Calculated properties

Q: What does GGA-PBE give for a substitutional Si impurity at the Al site (next to 8 Al and 4 Mo) in NbMoAl6 (P4/mmm) (substitution level 1/24)?
A: The lattice constant a is 3.831 angstrom, the unit-cell parameter c is 8.485 angstrom, the mean dopant-site bond length (CN = 12) is 2.734 angstrom and the relative variation of the volume per atom is -0.109 %.

When the (10-10) surface of GaN (P63mc) is measured, the electron affinity is 4.06 eV ((10-10) face, scanning tunnelling spectroscopy in vacuum).
Q: What does r²SCAN give for the (10-10) surface of gallium(III) nitride (film thickness 5.5 Å)?
A: The EA is 3.66 eV.

Q: What does MACE-MPA-0 (machine-learned potential) give for Al substituting for Sn in NaSnP (P63mc) (1 in 8)?
A: The substitution energy E_sub is 0.01 eV.

Task: estimate the GGA-PBEsol result for the (11-20) surface of CaMgTe2 (P3m1) (film thickness 4.7 Å).
Answer: E_surf 0.17 J/m^2

Task: estimate the GGA-PBE result for the (11-20) surface of PtCuAl3 (P3m1) (film thickness 8.5 Å).
Answer: mean nearest-neighbour distance 2.499 angstrom, film thickness (nucleus to nucleus) 6.536 angstrom and shortest interatomic distance d_min 2.461 angstrom

Q: What does r²SCAN+D4 give for a 2D sheet of InGaSSe (R3m) (number of layers: 1) (remark: doubtful)?
A: The EA is 3.83 eV.

In the lab, Ta3N5 (Cmcm) shows a = 3.886, b = 10.212, c = 10.262 Å (diffraction, on the paper's own axes) and a density of 9.85 g/cm³.
Q: What does GGA-PBEsol give for tritantalum pentanitride (Cmcm)?
A: The lattice constant a is 3.883 angstrom, the lattice parameter b is 10.22 angstrom, the unit-cell parameter c is 10.25 angstrom, the volumetric mass density is 10.01 g/cm^3, the mean nearest-neighbour distance is 1.996 angstrom and the shortest interatomic distance d_min is 1.950 angstrom.

Task: estimate the GGA-PBE result for Nb substituting for W in delta-WN (P-6m2) (1 in 18).
Answer: lattice constant a 2.875 angstrom, unit-cell parameter c 2.899 angstrom, mean dopant-site bond length (CN = 6) 2.221 angstrom and relative variation of the volume per atom 0.275 %

Q: What does GGA-PBE give for the (100) surface of γ-TiCu (P4/nmm) (film thickness 4.6 Å)?
A: The WF is 3.66 eV.

Experimentally, Cu (fcc, Fm-3m) has a mean surface energy of 1.7 J/m².
Task: estimate the GGA-PBE result for the (111) surface of Cu (Fm-3m) (4.1 Å film) (remark: doubtful: it includes the strain energy of another functional's geometry).
Answer: E_surf 1.27 J/m^2

Task: estimate the LAK result for neutral vanadium on the Ta site in Ta2VC3 (P-3m1) (24-atom supercell, referenced to the pure elements) (remark: doubtful: it includes the strain energy of another functional's geometry).
Answer: formation energy 0.16 eV

Task: estimate the GGA-PBEsol result for the (010) surface of CoFe (Cmmm) (film thickness 8.0 Å).
Answer: E_surf 2.64 J/m^2

Task: estimate the HSE result for a substitutional O impurity at the F site in lithium hexafluoroferrate(III) (P-31m) (5.56% O doping) (remark: doubtful).
Answer: computed maximum gap around the Fermi energy 3.482 eV

Q: What does r²SCAN give for a substitutional P impurity at the As site (site 1 of 2) in ordered Cu2Sb0.25As0.75 (Amm2) (substitution level 1/6)?
A: The average DOS within approximately ±0.4 eV of the Fermi level is 0.307 states/eV per atom.

Task: estimate the GGA-PBEsol result for CoNiCu (P3m1).
Answer: average DOS within approximately ±0.2 eV of the Fermi level 1.057 states/eV per atom, Fermi-surface average of vF 3.024 10⁵ m/s, spin polarization ratio near the Fermi energy -67.08 % and highest spin moment of any atom 1.585 μ_B

Q: What does GGA-PBEsol give for the (11-20) surface of HfSiC2 (R3m) (9.8 Å film)?
A: The E_surf is 1.55 J/m^2.

Task: estimate the GGA-PBEsol result for the neutral As vacancy (site 1 of 2) in InAl3NAs3 (Cm) (32 atoms/cell).
Answer: mean radial displacement of the defect's first coordination shell (positive outward) 0.097 angstrom and maximum change in position of a host atom 1.542 angstrom

Q: What does PBE+D3(BJ) give for the (110) surface of chalcopyrite copper gallium selenide (film thickness 5.9 Å)?
A: The valence band maximum below the vacuum level is 5.22 eV.

Task: estimate the GGA-PBEsol result for a substitutional As impurity at the C site (site 3 of 5) in TaSi4C5 (P3m1) (substitution level 1/20).
Answer: average DOS within approximately ±0.4 eV of the Fermi level 0.165 states/eV per atom

Q: What does GGA-PBEsol give for the (11-20) surface of MgZn4SSe4 (R3m) (film thickness 4.0 Å)?
A: The computed Eg^dir is 2.510 eV.

Q: What does DFT-LDA give for a sheet of SnPtS4 (P2/m) (1 layer)?
A: The EA is 5.13 eV.

Task: estimate the GGA-PBE result for the (001) surface of manganese metal (Fm-3m) (film thickness 10.5 Å) (remark: doubtful).
Answer: mean nearest-neighbour distance 2.438 angstrom, film thickness (nucleus to nucleus) 8.602 angstrom and shortest interatomic distance d_min 2.417 angstrom

Q: What does r²SCAN give for Si7Sb (Amm2) (middle pair)?
A: The E_int of the pair (< 0 for attraction) is 0.166 eV.

Task: estimate the GGA-PBE result for the (001) surface of Nb2CN (Pmmn) (6.3 Å film) (remark: doubtful: it includes the strain energy of another functional's geometry).
Answer: E_surf 1.91 J/m^2